| formula | space group | system | functional | remark | result | experiment |
|---|---|---|---|---|---|---|
| kesterite CZGeS | I-4 | tellurium incorporated on the copper sublattice (Te_Cu) (site 2 of 2), 1 in 8 | vdW-DF2 | doubtful: it includes the strain energy of another functional's geometry | substitution energy 2.9 eV | - |
| FeAl3Si2 | Pbcn | Ge substituting for Al (10-fold site), 1 in 12 | vdW-DF-C09 | doubtful: it includes the strain energy of another functional's geometry | substitution energy 0.7 eV | - |
| HoIn3 | Pm-3m | calcium incorporated on the holmium sublattice (Ca_Ho), 1 in 8 | GGA-PBEsol | - | DOS within ~0.4 eV of E_F 1.422 states/eV per atom; spin polarisation near the Fermi level -69.36 %; total magnetic moment per cell 25.2 μB; highest spin magnetic moment among all atomic sites 3.598 μB | - |
| Sc2SiO5 (scandium monosilicate) | I41/amd | - | rigid-ion Morse (force field) | - | bulk modulus K 188 GPa | - |
| Li3Tl2Br5 | C2/m | (0 1 0) slab, 6.3 Å film | HSE | - | calculated minimum direct energy gap 4.176 eV | - |
| Mg3Pd4Al2 | P-3m1 | neutral Al-on-Pd antisite (8-fold site), 36-atom cell, from the pure elements | HSE | doubtful: it includes the strain energy of another functional's geometry | formation enthalpy 1.7 eV | - |
| Nb3WPt2Al6 | R3m | - | GGA-PBEsol | - | bulk modulus K 187 GPa | - |
| K5AuO2Te | P4/mmm | neutral tellurium vacancy (V_Te), 36-atom cell, from the pure elements | r²SCAN | - | formation enthalpy 4.4 eV | - |
| hexagonal disodium carbonate | - | - | HSE | - | mean atomic volume 12 A^3/atom | Na2CO3 (C2/m): volume = 11.52 Å³/atom (diffraction) |
| Zr3TaC2N2 | R-3m | - | PET-OMAD-S (machine-learned potential) | - | mean atomic volume 12 A^3/atom | - |
| LiVN2 | I-42d | tin incorporated on the vanadium sublattice (Sn_V), 1 in 10 | DD-RSH-CAM | - | total magnetic moment per cell 1 μB; highest spin magnetic moment among all atomic sites 0.126 μB | - |
| La7BiSb2N2 | I4/mmm | fluorine incorporated on the nitrogen sublattice (F_N), 25% F | GGA-PBEsol | - | DOS within ~0.4 eV of E_F 0.869 states/eV per atom | - |
| Hf3NbTi2C6 | C2/m | neutral titanium vacancy (V_Ti), 24-atom cell | HSE | - | DOS within ~0.4 eV of E_F 0.250 states/eV per atom | - |
| Mg3Zn4S2Se5 | R3m | - | r2SCAN+D3(BJ)-ATM | - | calculated largest energy gap near the Fermi level 2.180 eV; calculated E_LUMO − E_HOMO 2.180 eV | - |
| YZnPS | R-3m | - | r2SCAN+D3(BJ)-ATM | - | electron band mass 0.38 m0 | - |
| V2TiO5 | Cmcm | (0 0 1) slab, 14.6 Å film | HSE12 | - | electron affinity (EA) 2.7 eV | - |
| Y3Co2Sn3 | C2/m | (010) surface, 8.6 Å film | HSE12s | - | WF 4.3 eV | - |
| InAl3P2As2 | Cm | (010) surface, 4.0 Å film | GGA-PBEsol | - | ionization potential (IP) 5.7 eV | - |
| Y4AsTe3 | I4/mmm | (1 0 0) slab, 15.0 Å film | r2SCAN+SOC | doubtful: it includes the strain energy of another functional's geometry | surface energy σ 0.4 J m-2 | - |
| ordered Na0.5Li1.5CO3 | P-3m1 | - | RPA@r2SCAN | - | formation energy -1.8 eV atom⁻¹ | - |
| LuF3 (lutetium(III) fluoride) | Pm-3m | neutral fluorine vacancy (V_F), 32-atom cell, Lu-rich | HSE | - | formation enthalpy 1.2 eV | - |
| K<sub>2</sub>LiBO<sub>3</sub> | C2, no. 5 | substitutional Zn impurity at the B site, 1 of 4 replaced | DD-r2SCANH | - | calculated E_LUMO − E_HOMO 3.563 eV; total magnetic moment per cell 1 μB; highest spin magnetic moment among all atomic sites 0.572 μB | - |
| Ge10Si5C | P1 | neutral silicon vacancy (V_Si) (site 3 of 5), 32-atom cell | r²SCAN | - | DOS within ~0.4 eV of E_F 0.149 states/eV per atom | - |
| ordered Mg4SnSe2.5S0.5Te2 | Pm | - | r²SCAN | - | mass density 4.780 g/cc; average nearest-neighbor distance ⟨d_NN⟩ 2.806 Å; unit-cell parameter a 7.009 Å; length of lattice vector b 4.050 Å; cell length c 16.92 Å; ∠(a, c) of the conventional cell 97.91 degrees | - |